Simulation summary

DFT (PBEsol) run on Ta2NbN3 (Imm2), +2.4% uniaxial strain along [001] finished: maximum distance from Nb to its first-shell neighbors = 2.260 Å, average Poisson strain = -0.485 %
DFT (r2SCAN) run on TiMoTe4 (P-6m2, #187) (remark: doubtful: it includes the strain energy of another functional's geometry) finished: E_form = -0.49 eV per atom
HSE06@PBE run on ZrSnS4, sheet, +0.5% biaxial strain in its plane finished: computed band gap = 1.15 eV
DFT (PBE) run on LiOsO3 (R-3c, #167), -0.75% (0001) biaxial strain finished: cell parameter a = 5.109 Å, c-axis lattice parameter = 13.34 Å, ρ = 8.104 g cm⁻³, average distance from each atom to its closest neighbor = 1.911 Å, minimum distance from O to its nearest neighbors = 1.899 Å, maximum distance from O to its first-shell neighbors = 1.959 Å; vs measured: unstrained LiOsO3 (R-3c): a = 5.064, c = 13.211 Å (300 K, neutron powder diffraction)
DFT (PBE) run on YIn2GaO6 (R3, #146), lattice parameters set to BiIn2GaO6 values finished: modulus of rigidity (Hill average) = 53.03 GPa, VRH-averaged elastic modulus E = 139.5 GPa, elastic constant C11 = 231.2 GPa, elastic constant C12 = 115.4 GPa, elastic constant C13 = 71.61 GPa
DFT (PBEsol) run on InAl2BAs4 (P3m1) finished: volume = 21.8 Å3/atom
DFT (PBE) run on Cu2InGaO4 (P-3m1, #164) finished: modulus of rigidity (Hill average) = 41.64 GPa, VRH-averaged elastic modulus E = 112.9 GPa, elastic constant C11 = 171.5 GPa, elastic constant C12 = 78.25 GPa, elastic constant C13 = 94.94 GPa
PW91 run on CrMoO6 (P4mm) (remark: doubtful: it relaxed to a cell whose proportions differ from the given one's by over 8%) finished: volume = 15.0 Å3/atom
vdW-DF-C09 run on VP2 (C2/m, #12) finished: computed band gap = 0.00 eV
MACE-MPA-0 (machine-learned potential) run on Hf2Zr3O10 (I4/mmm), -1.5% biaxial strain in the (001) plane, other dimensions held finished: strain energy = 10.20 meV per atom, average in-plane stress (tensile positive) = -10.06 GPa
DFT (PBE) run on Nb4C3Ge (P63/mmc, #194) finished: DOS within ~0.4 eV of EF = 0.410 states/eV per atom
rev-vdW-DF2 run on PbZnSSe (P63mc) finished: computed Eg^dir = 1.187 eV
DFT (PBEsol) run on CrPCl, atomically thin sheet, uniaxial strain of +1% in the sheet plane, transverse to the shortest primitive vector (remark: doubtful) finished: E_vac − E_VBM = 6.10 eV
DFT (LDA) run on Os2P2NCl (Pc), -1.5% uniaxial strain along [010] finished: strain energy = 4.033 meV per atom, uniaxial tensile stress (negative in compression) = -6.293 GPa
PBE+U run on Ba4Co3F14 (P-62m, #189) finished: cell parameter a = 7.205 Å, c-axis lattice parameter = 7.478 Å
DFT (PBEsol) run on CdSe, atomically thin sheet finished: average distance from each atom to its closest neighbor = 2.729 Å, thickness d from the bottommost to the topmost atom = 3.237 Å, cell parameter a = 3.863 Å, Cd-site bond length averaged over the 3 nearest neighbours = 2.762 Å
PBE+rVV10L run on Ge2SbGaTe5 (P3m1), -1% biaxial strain in the (0001) plane finished: DOS within ~0.2 eV of EF = 0.311 states/eV per atom, strain energy = 1.298 meV per atom, average in-plane stress (tensile positive) = -0.713 GPa
AM05 run on HfPN3 (Amm2, #38) finished: computed Eg^dir = 0.806 eV
DFT (PBE) run on Cr9Ga2Bi (Pmmm) finished: largest atomic spin magnetic moment = 0.000 Bohr magnetons
MACE-MPA-0 (machine-learned potential) run on Y2Re4SiGeC2 (Amm2, #38), -3.6% (001) biaxial strain finished: volume = 15.4 Å3/atom
DFT (PBEsol) run on Sn3Si3N8 (Pm, #6) (remark: doubtful) finished: hole eff. mass (directional harmonic avg.) = 2.102 m_e
DFT (PBEsol) run on BaSnPCl (R3m) finished: computed Eg^dir = 1.115 eV
HSE06@PBE run on InGa2P3 (R3, #146) finished: computed Eg^dir = 1.525 eV
vdW-DF2 run on Li3Ag (Fm-3m) finished: bulk modulus B = 32 GPa
HSE06@PBE run on monoclinic ZrO2 (P21/c, #14) finished: computed band gap = 5.58 eV; vs measured: band gap 5.5 eV
DFT (PBEsol) run on NiAs-type TiAs (P63/mmc) finished: DOS within ~0.2 eV of EF = 0.793 states/eV per atom, average electron speed at the Fermi level = 3.045 10⁵ m/s
SevenNet-0+D3(BJ) (machine-learned potential) run on PbO, sheet, +1% uniaxial strain along a shortest lattice vector finished: strain energy = 0.395 meV per atom, uniaxial stress (tension positive) = 0.383 N/m
DFT (r2SCAN) run on YFe3 (R-3m, #166), uniaxial strain ∥ [0001]: +1.5%, transverse dimensions constant finished: average distance from each atom to its closest neighbor = 2.618 Å, minimum distance from Y to its nearest neighbors = 2.998 Å, maximum distance from Y to its first-shell neighbors = 3.512 Å
HSE06@PBE run on GeSb2Te4, atomically thin sheet (remark: doubtful) finished: electron affinity = 4.07 eV
PET-OMAD-S (machine-learned potential) run on RuZr2N3 (P-3m1, #164) finished: softest optical mode frequency at q = 0 (negative if unstable) = 137.6 cm-1
PET-OMAD-S+D3(BJ) (machine-learned potential) run on BaLi2S2 (P-3m1, #164) finished: modulus of rigidity (Hill average) = 27.18 GPa, VRH-averaged elastic modulus E = 67.49 GPa, elastic constant C11 = 69.49 GPa, elastic constant C12 = 22.83 GPa, elastic constant C13 = 29.54 GPa, elastic constant C33 = 95.69 GPa
DFT (PBE) run on InGa3N4 (R3m, #160) finished: hole eff. mass (directional harmonic avg.) = 0.260 m_e